Simulation summary

Sn2Pb3Se5S in C2/m by r²SCAN => volume 29.5 Å³/atom
Rh6Mg4InGa in I4/mmm by r²SCAN => volume 14.8 Å³/atom
Ta2Ni3PdAu2 in C222 by BEEF-vdW => volume 14.9 Å³/atom
TiMnSb in P4/nmm by WC => volume 16.9 Å³/atom
Y4Hf2As5P in Cm by MACE-MPA-0 (machine-learned potential) => volume 22.5 Å³/atom
Cu4Ag4Al in Cm by EAM (force field) => volume 15.1 Å³/atom
Al2PAs in P21/m by PET-OMAD-S (machine-learned potential) => volume 22.4 Å³/atom
artroeite (H2PbAlO2F3) by GGA-PBEsol => volume 11.0 Å³/atom [measured: volume 11.03 Å³/atom (diffraction)]